| Crystal | Symmetry | Case | measured | Method | Mean atomic volume [Å³/atom] |
|---|---|---|---|---|---|
| B3 aluminum arsenide | - | - | volume 22.67 Å³/atom (diffraction) | r2SCAN+D3(BJ) | 22.6 |
| NaCl-type strontium selenide | - | - | volume 30.23 Å³/atom (diffraction) | PBE | 31.2 |
| AlB2N2P | P3m1 | - | - | PBE | 9.7 |
| rhombohedral bismuth | R-3m | under 4 GPa | Bi (R-3m) at ambient pressure: volume 34.99 Å³/atom (4 K, diffraction) | PET-OMAD-S (machine-learned potential) | 31.3 |
| wurtzite silicon carbide | - | -1.5% biaxial strain parallel to (10-10) | unstrained SiC (P63mc): volume 10.34 Å³/atom (diffraction) | PBE+D3(BJ) | 10.0 |
| B2 ruthenium aluminide | Pm-3m | - | volume 13.39 Å³/atom (diffraction) | PBEsol | 13.2 |
| half-Heusler MgPtSb | F-43m | - | - | LAK | 21.3 |
| ZrTi2N3 | I4/mmm | - | - | PET-OMAD-S (machine-learned potential) | 10.3 |